Computed values

B1 indium nitride, uniaxial strain ∥ [111]: -1%
functional: PET-OMAD-S (machine-learned potential)
remark: without LO-TO splitting
highest-frequency Γ mode without LO–TO splitting: 300 1/cm
measured: InN (F-43m): highest zone-centre phonon = 457 cm⁻¹ (film, Raman scattering)

SrCoO6I in P312
functional: PBEsol+U
remark: without LO-TO splitting
highest-frequency Γ mode without LO–TO splitting: 693 1/cm